How well do first-principles methods describe C12H7Br3O (P-1)?

Volume: experiment: 13.87 Å³/atom (293 K, diffraction) | calculated: r2SCAN+rVV10 12.91 Å³/atom